First-principles data

Task: estimate the DFT (PBEsol) result for A15 IrMo<sub>3</sub> (remark: doubtful: it includes the strain energy of another functional's geometry).
Answer: E<sub>f</sub> -0.09 eV per atom

Q: What does r2SCAN+rVV10 give for SiS2-type beryllium bromide?
A: The VRH shear modulus G is 7.70 GPa, the E<sub>VRH</sub> is 19.04 GPa and the Poisson's ratio from the Hill-averaged bulk and shear moduli is 0.237.

Q: What does MACE-MPA-0 (machine-learned potential) give for RbNbO3 [P4mm]?
A: The E<sub>f</sub> is -2.55 eV per atom.

Q: What does DFT (PBE) give for CuAu-type Ga<sub>0.5</sub>In<sub>0.5</sub>P?
A: The effective mass of electrons is 0.07 m_0.
Experiment gives Ga0.5In0.5P (alloy, F-43m) an electron mass of 0.092 m_e (film, optically detected cyclotron resonance).